DFT results

- CuAl3 (P4/mmm): DFT (PBE) (remark: doubtful) bulk modulus 93 GPa
- PbGe₇ (Pmm2): DFT (PBE) bulk modulus 52 GPa
- rutile vanadium dioxide (P4₂/mnm): DFT (PBEsol) bulk modulus 248 GPa [experiment: VO2 (monoclinic M1, P21/c): bulk modulus = 213 GPa (300 K, high-pressure powder XRD)]
- Sc4GaN5 (C2/m): PET-MAD-S 1.6 (machine-learned potential) bulk modulus 203 GPa
- Ge (Ia-3): DFT (PBE) bulk modulus 58 GPa [experiment: Ge (4-coordinated, Fd-3m): bulk modulus = 75 GPa]
- potassium (Im3̄m): DFT (PBEsol) bulk modulus 4 GPa [experiment: bulk modulus = 3.2 GPa (bcc, 298 K)]
- LiFeHfO4 (I-4m2): SevenNet-0 (machine-learned potential) bulk modulus 132 GPa
- Cd₂MgTe₃ (I4̄m2): DFT (PBE) bulk modulus 35 GPa